According to DFT-r2SCAN, AlSb ((001) biaxial strain, ε = -3.6%) (remark: without LO-TO splitting) has a highest optical phonon frequency at Γ of 334 cm-1. Experimentally, unstrained AlSb (F-43m) has a highest zone-centre phonon of 319 cm⁻¹ (infrared reststrahlen reflectivity). According to DFT-PBEsol, In3AlP3As (space group Amm2) (remark: without LO-TO splitting) has a highest optical phonon frequency at Γ of 397 cm-1. According to DFT-PBEsol, RuAl2 (space group Fddd) (+1% biaxial strain in the (100) plane, other dimensions held) (remark: without LO-TO splitting) has a highest optical phonon frequency at Γ of 457 cm-1. According to MACE-MPA-0 (machine-learned potential), Ca2MgSnN (space group P4/mmm) (remark: without LO-TO splitting) has a highest optical phonon frequency at Γ of 545 cm-1. At the PET-MAD-S 1.6 (machine-learned potential) level, RbSnAs (space group R3m) (remark: without LO-TO splitting) shows a highest optical phonon frequency at Γ of 206 cm-1. At the DFT-r2SCAN level, Sr2LiO2Br (space group R-3m) (remark: without LO-TO splitting) shows a highest optical phonon frequency at Γ of 809 cm-1. According to DFT-HSE06, TiGe (space group P4/mmm) (remark: without LO-TO splitting) has a highest optical phonon frequency at Γ of 290 cm-1. According to DFT-PBEsol, MgCu2HfTe4 (space group I-42m) ((001) biaxial strain, ε = -1%) (remark: without LO-TO splitting) has a highest optical phonon frequency at Γ of 249 cm-1. At the DFT-PBEsol level, CdPbSe2 (space group P4/mmm) (remark: without LO-TO splitting) shows a highest optical phonon frequency at Γ of 128 cm-1. According to DFT-PBEsol, Sc4GeSe2Te (space group P2/m) (remark: without LO-TO splitting) has a highest optical phonon frequency at Γ of 265 cm-1. At the MACE-MPA-0 (machine-learned potential) level, Zn4SSe2Te (space group Pmm2) (remark: without LO-TO splitting) shows a highest optical phonon frequency at Γ of 272 cm-1. At the HSEsol level, L12 FePd3 (remark: without LO-TO splitting) shows a highest optical phonon frequency at Γ of 229 cm-1. According to DFT-r2SCAN, CdMgSSe (space group P-4m2) (remark: without LO-TO splitting) has a highest optical phonon frequency at Γ of 353 cm-1. At the PET-OMat-S (machine-learned potential) level, MoB3 (space group R-3m) (remark: without LO-TO splitting) shows a highest optical phonon frequency at Γ of 972 cm-1. At the PET-MAD-S 1.6 (machine-learned potential) level, SrHgSi (space group P63/mmc) (uniaxial [0001] strain of +2.4%) (remark: without LO-TO splitting) shows a highest optical phonon frequency at Γ of 246 cm-1. At the rVV10 level, CdI2-type SnSe2 (at a pressure of 4 GPa) (remark: without LO-TO splitting) shows a highest optical phonon frequency at Γ of 225 cm-1.